Calculated properties

WMo3N4 (P-6m2), (11-20) surface, 5.7 Å film by MACE-MPA-0 (machine-learned potential) → surface energy 1.93 J m⁻²
monoclinic aluminium niobate by PET-OMAD-S (machine-learned potential) → V/N 11.8 Å^3/atom
rhombohedral Ti2CN (No. 166), selenium dopant on a nitrogen site, 14.3% Se substitution by r2SCAN+D3(BJ)-ATM+SOC → DOS near E_F (about ±0.4 eV) 0.332 states/eV per atom
monoclinic tungsten rhenium sulfide (WReS4) (No. 8), nanosheet, thickness of 2 layers by PBE+D3(BJ) → cleaving energy 0.59 J m⁻²
ordered Sc2S1.5Se1.5, nanosheet by WC → computed max. energy gap near E_F 1.490 eV, computed E_LUMO − E_HOMO 1.490 eV
AlSb (F-43m), (110) surface, 8.7 Å film by GGA-PBEsol → electron affinity χ 4.25 eV; vs experiment: electron affinity = 3.6 eV ((110) face, photoelectric threshold minus the band gap)
chalcopyrite CdGeP2 (I-42d) by GGA-PBEsol → V/N 22.2 Å^3/atom; vs experiment: volume = 22.15 Å³/atom (diffraction)
BaNi2As2 (C2/m), (001) surface, 7.8 Å film by GGA-PBE → electron work function 4.10 eV
ScTaC2 (R-3m) by PET-OMAD-S (machine-learned potential) (remark: without LO-TO splitting) → top zone-centre optical mode 713 1/cm
Al4InGaN6 (Cm) by GGA-PBEsol → density 4.600 g/cc, average nearest-neighbor distance ⟨d_NN⟩ 1.913 Å, a 5.522 Å, unit-cell edge length b 9.575 Å, c lattice constant 5.141 Å, β (conventional cell) 90.06 deg
monoclinic ordered Mg0.5Cd0.25Zn0.25O (No. 8), gallium dopant on a cadmium site (site 2 of 2), 1 out of 4 by r2SCAN+D3(BJ)-ATM+SOC (remark: doubtful: it includes the strain energy of another functional's geometry) → substitutional energy -0.16 eV
AlB2, (10-11) film, about 12 Å thick by GGA-PBEsol → a 3.001 Å, unit-cell edge length b 8.333 Å, average nearest-neighbor distance ⟨d_NN⟩ 1.906 Å, vertical distance between the top and bottom atoms 10.54 Å
In2AlAs2Sb (P3m1) by GGA-PBEsol → G_Hill 25.77 GPa, Young's modulus E in the Hill approximation 66.83 GPa, elastic stiffness constant C11 91.22 GPa, elastic stiffness constant C12 38.69 GPa, elastic stiffness constant C13 31.89 GPa, elastic stiffness constant C33 106.0 GPa
trigonal ordered WS0.5Se0.5Te (No. 156), neutral vacancy on the tellurium sublattice (site 2 of 2), periodic cell with 24 atoms by r2SCAN+rVV10 → computed E_LUMO − E_HOMO 0.083 eV
Al2O3 (R-3), Ge substituting for Al (site 1 of 3), 6.25% Ge by GGA-PBEsol → net magnetic moment of the simulation cell (spin only) 0.998 Bohr magnetons, maximum local spin moment 0.356 Bohr magnetons
tetragonal BaZnPF (100) surface (No. 129), t_film = 8.3 Å by HSE06@PBE → VBM depth below vacuum 4.29 eV